With HSE06, we obtain for V6AlSn (Pm-3) an electronic DOS in a window of about ±0.2 eV centered on the Fermi energy of 1.232 states/eV per atom.

Calculations on half-Heusler ZrNiGe with LDA yield a volume of 16.0 Å³ per atom.

With PBEsol, we obtain for ordered In0.6Ga0.4As0.2Sb0.8 (Imm2) a Debye temperature ΘD from the average sound velocity of 221.0 K.

Calculations on Ti2Au2CuZnAl2 (P-4m2) (lattice fixed to that of Sc2Au2CuZnAl2) with r2SCAN yield an electronic DOS in a window of about ±0.2 eV centered on the Fermi energy of 0.571 states/eV per atom.

Calculations on Zr4AlGa (I422) with PBEsol yield an elastic stiffness c33 of 145.7 GPa, an elastic stiffness c44 of 75.51 GPa, a Drude plasma energy ħω_p averaged over directions of 3.494 eV, an ωp (basal plane) of 3.090 eV, a bare c-axis plasma frequency ωp,c of 4.188 eV and a bulk resistivity × MFP, directional mean of 13.99 10⁻¹⁶ Ω m².

Calculations on NiAs-type BaO (P6_3/mmc) (+1.2% [1-100] uniaxial strain) with PBEsol+D3(BJ)+SOC (remark: without LO-TO splitting) yield a top zone-centre optical mode of 440 1/cm. When unstrained BaO (Fm-3m) is measured, the highest zone-centre phonon is 146 cm⁻¹ (infrared TO mode).

With r2SCAN, we obtain for Au2SiSe3 (Cmc2_1) an average electron effective mass of 0.44 m₀.

Calculations on LiAg2La3O6 (C2/m) with MACE-MPA-0 (machine-learned potential) yield a ΔHf of -2.54 eV/atom.

Calculations on NaCaP (F-43m) with PBEsol (remark: without LO-TO splitting) yield a top zone-centre optical mode of 234 1/cm.

Calculations on ZrMoSe3Te (P3m1) (at p = 1 GPa) with HSE06 yield an electronic DOS in a window of about ±0.2 eV centered on the Fermi energy of 0.281 states/eV per atom.

With r²SCAN+D3(BJ)-ATM, we obtain for ordered HfS1.5Se0.5 (Pm) ((100) biaxial strain, ε∥ = -2.25%, ε⊥ = 0) a strain energy per atom of 13.16 meV atom⁻¹ and a direction-averaged in-plane stress σip (positive for tension) of -4.199 GPa.

With MACE-MPA-0 (machine-learned potential), we obtain for LaYBi2 (R-3m) ((10-10) biaxial strain, ε∥ = +1%, ε⊥ = 0) a strain energy per atom of 2.451 meV atom⁻¹ and a direction-averaged in-plane stress σip (positive for tension) of 1.118 GPa.